Simulation summary

| compound | symmetry | system | theory | remark | result | observed |
|---|---|---|---|---|---|---|
| monoclinic MoTiSiGe3 | C2, no. 5 | biaxially strained by -1.5% in the (010) plane | r2SCAN+SOC | doubtful | strain energy E_s 7.142 meV per atom | - |
| tetragonal Cs2SI4 | I4/mmm, no. 139 | - | PBEsol | - | cell volume per atom 48.7 A^3/atom | - |
| cubic CdSc3N | Pm-3m, no. 221 | - | SCAN | - | cell volume per atom 17.6 A^3/atom | - |
| tetragonal Sr4Se3Te | I4/mmm, no. 139 | with the lattice vectors of Ba4Se3Te | r2SCAN | - | lowest optical phonon frequency at Γ (imaginary shown as negative) 56.50 cm⁻¹; average high-frequency dielectric constant 4.597; static refractive index n(0) averaged over directions 2.144; optical birefringence (extraordinary minus ordinary) 0.000 | - |
| hexagonal KScTe2 | P6_3/mmc, no. 194 | - | HSEsol | - | calculated energy band gap 1.48 eV | - |
| cubic CaH2 | Fm-3m, no. 225 | - | LDA | - | formation energy from the elements -0.69 eV atom⁻¹ | CaH2 (Pnma): formation enthalpy -0.627 eV/atom |
| rhombohedral Pb3Bi2Te6 | R-3m, no. 166 | - | rVV10 | - | formation energy from the elements -0.32 eV atom⁻¹ | - |
| hexagonal Ti2RhPtGa2 | P-6m2, no. 187 | biaxially strained by +1.6% in the (0001) plane | LAK | - | calculated energy band gap 0.00 eV | - |
| MgLu2N | P63/mmc | - | HSEsol | - | calculated energy band gap 0.00 eV | - |
| NaAg2TlCl6 | R3 | - | r2SCAN+SOC | - | cell volume per atom 24.9 A^3/atom | - |
| Ba6HfO8 | Fm-3m | - | PBEsol | without LO-TO splitting | highest optical phonon frequency at Γ 552 cm⁻¹ | - |
| orthorhombic HfS2 | Pca2_1, no. 29 | - | vdW-DF | - | cell volume per atom 20.6 A^3/atom | - |
| cubic Mn2FeGe | F-43m, no. 216 | - | PBEsol | doubtful | lowest optical phonon frequency at Γ (imaginary shown as negative) 232.2 cm⁻¹ | - |
| orthorhombic Na2Li | Cmcm, no. 63 | - | PBEsol | - | incompressibility 9 GPa | - |
| BaCaF2 | R-3m | +0.8% uniaxial strain along [11-20] | r2SCAN | - | calculated energy band gap 0.00 eV | - |
| rhombohedral Hf2Ti2Ru | R-3m, no. 166 | with the lattice vectors of Ti2Nb2Ru | HSE06 | - | density of electronic states g(E) within roughly 0.2 eV on either side of the Fermi level 0.514 states/eV per atom | - |
| tetragonal IrPtSn4 | P4/mmm, no. 123 | - | PBEsol | - | lowest optical phonon frequency at Γ (imaginary shown as negative) 85.43 cm⁻¹; ρ_ph(300 K) in the ab plane 9.644 uOhm cm; phonon contribution to the c-axis resistivity at 300 K 11.47 uOhm cm; electron-phonon mass enhancement parameter λ 0.232; mean free path l_e of conduction electrons at 300 K 19.82 nm | - |
| orthorhombic MgY3N | Pmmm, no. 47 | - | PBEsol | - | bulk resistivity at room temperature 39.4 uOhm cm | - |
| rhombohedral LaAuGa2 | R-3m, no. 166 | biaxially strained by +1.5% in the (0001) plane | r2SCAN | - | calculated energy band gap 0.00 eV | - |
| NiAs-type AuSn | - | -1% strain applied along the [0001] axis | rev-vdW-DF2 | - | cell volume per atom 24.0 A^3/atom | unstrained AuSn (P63/mmc): volume 22.35 Å³/atom (diffraction) |
| orthorhombic Au2CdSiS4 | Pmn2_1, no. 31 | - | PET-MAD-S 1.6 (machine-learned potential) | - | cell volume per atom 22.5 A^3/atom | - |
| rhombohedral Mg2NCl | R-3m, no. 166 | - | optB88-vdW | - | calculated minimum vertical band gap 2.508 eV | - |
| cubic ScNi | Pm-3m, no. 221 | - | PBEsol | without LO-TO splitting | highest optical phonon frequency at Γ 201 cm⁻¹ | - |
| orthorhombic HgSe | Pnma, no. 62 | biaxially strained by -0.75% in the (100) plane | r2SCAN+D3(BJ) | - | a-axis lattice constant 8.475 Å; b-axis length 4.131 Å; length of lattice vector c 6.273 Å; theoretical density 8.456 g/cc; mean nearest-neighbor separation 2.562 Å; minimum first-shell distance around Se 2.562 Å | unstrained HgSe (tiemannite, F-43m): density 8.239 g/cm³ (X-ray) |